{"compound": "MoW3Se8", "space_group": "P-6m2", "method": "hybrid DFT (HSE06)", "calculated E_gap [eV]": 1.8}
{"compound": "tetragonal BeHg4S5", "space_group": "I-4", "method": "hybrid DFT (HSE06)", "calculated E_gap [eV]": 1.2}
{"compound": "tetragonal BiOBr", "space_group": "P4/nmm", "method": "HSEsol", "calculated E_gap [eV]": 3.0, "observed": "band gap 2.79 eV (tetragonal layered BiOBr, powder, UV-visible diffuse reflectance)"}
{"compound": "ZrTiBSe", "space_group": "P-6m2", "method": "HISS", "calculated E_gap [eV]": 0.0}
{"compound": "trigonal SnW4S3Se7", "space_group": "P3m1", "method": "vdW-DF-cx", "calculated E_gap [eV]": 0.0}
{"compound": "tetragonal Mg2PbGeAs4", "space_group": "I-4", "method": "r2SCAN0+SOC", "calculated E_gap [eV]": 1.8}
{"compound": "tetragonal LaTi2Mn3", "space_group": "P4/mmm", "method": "DFT (r2SCAN)", "remark": "doubtful", "calculated E_gap [eV]": 0.0}
{"compound": "tetragonal Mg8Cu2AlZn", "space_group": "P422", "method": "HISS", "calculated E_gap [eV]": 0.0}
{"compound": "MgCdZnS3", "space_group": "Cm", "method": "hybrid DFT (HSE06)", "calculated E_gap [eV]": 3.1}
{"compound": "monoclinic NaY2AgSe4", "space_group": "P2/m", "method": "DFT-PBEsol", "calculated E_gap [eV]": 1.4}
{"compound": "Fe2AsPTe2", "space_group": "P-1", "method": "DFT (LDA)", "calculated E_gap [eV]": 0.6}
{"compound": "triclinic Cu2ZnGeTe2Se2", "space_group": "P1", "method": "rSCAN", "calculated E_gap [eV]": 0.2}
{"compound": "trigonal Hf3C2F", "space_group": "P-3m1", "system": "on the lattice of Hf3C2N", "method": "DFT-PBEsol", "calculated E_gap [eV]": 0.0}
{"compound": "orthorhombic TaZr3CN3", "space_group": "Pmm2", "method": "DFT (LDA)", "calculated E_gap [eV]": 0.0}
{"compound": "orthorhombic Li5NBr2", "space_group": "Immm", "system": "+1.12% shear strain between [010] and [100]", "method": "B1WC", "calculated E_gap [eV]": 3.3}
{"compound": "trigonal LiYTe2", "space_group": "P-3m1", "method": "sX-LDA", "calculated E_gap [eV]": 1.3}
{"compound": "tetragonal Na2CdSnTe4", "space_group": "I-4", "method": "r2SCAN+SOC", "calculated E_gap [eV]": 1.4}
{"compound": "trigonal Sr2GeN2F2", "space_group": "P-3m1", "method": "hybrid DFT (HSE06)", "calculated E_gap [eV]": 2.9}
{"compound": "orthorhombic Ta4Nb4MnFe", "space_group": "Cmmm", "system": "+1.6% uniaxial strain along [010]", "method": "hybrid DFT (HSE06)", "calculated E_gap [eV]": 0.0}
{"compound": "tetragonal Sc2Rh2TeS", "space_group": "P-4m2", "method": "hybrid DFT (HSE06)", "calculated E_gap [eV]": 0.4}
{"compound": "TaFeNiAl", "space_group": "F-43m", "system": "on the lattice of TaFeIrAl", "method": "revTPSS", "calculated E_gap [eV]": 0.0}
{"compound": "AgSnGaF6", "space_group": "P3", "system": "-1.5% biaxial strain in the (0001) plane", "method": "hybrid DFT (HSE06)", "calculated E_gap [eV]": 5.0}
{"compound": "CsLaS2", "space_group": "P63/mmc", "system": "on the lattice of CsTbS2", "method": "HISS", "calculated E_gap [eV]": 3.5}
{"compound": "Ruddlesden-Popper Ba2ZrO4", "method": "DFT (r2SCAN)", "calculated E_gap [eV]": 3.6}